HSE06@PBE gives orthorhombic AlB3N3P (#25) (under 4.5 GPa) a theoretical band gap of 1.85 eV.
PBEsol+D3 predicts that cubic Ba2BiSbO6 (#225) ((001) biaxial strain, ε = -1.2%) has a theoretical band gap of 1.41 eV.
r2SCAN+D3(BJ) gives NbMo2WSe8 (Pmm2) (+1.5% biaxial strain in the (010) plane, other dimensions held) a theoretical band gap of 0.00 eV.
HSE06 predicts that a 2D form of GeSb2SeTe3 (uniaxial Δa/a0 = +0.5%, with a the shortest lattice vector) (remark: doubtful: the k-points may have missed a band edge, or a crossing of bands) has a theoretical band gap of 0.45 eV.
HSE06 gives a 2D form of zirconium vanadium selenide Zr2VSe6 a theoretical band gap of 0.00 eV.
LDA gives GeBiSbS4 (I-4m2) (at 6 GPa) a theoretical band gap of 0.00 eV.
HSE06 predicts that orthorhombic lead tin titanium oxide Pb2SnTiO6 (#25) has a theoretical band gap of 3.43 eV.
GW (G0W0@PBE) predicts that orthorhombic sodium lithium hydride NaLi3H4 (#47) ((100) biaxial strain, ε = +1.5%) has a theoretical band gap of 5.19 eV.
LDA predicts that half-Heusler ZrNiSn (#216) (+2% (001) biaxial strain, out-of-plane dimension fixed) has a theoretical band gap of 0.48 eV. When unstrained ZrNiSn (half-Heusler, F-43m) is measured, the band gap is 0.45 eV (single crystal, optical reflectivity with Kramers-Kronig analysis).
PBE gives 10H-SiC (#156) a theoretical band gap of 1.99 eV. As measured, SiC (4H, P63mc) has a band gap of 3.3 eV.
HSE06@PBE predicts that trigonal Al3BN4 (#156) has a theoretical band gap of 5.45 eV.
rVV10 predicts that CrMoO6 (P21/m) has a theoretical band gap of 1.41 eV.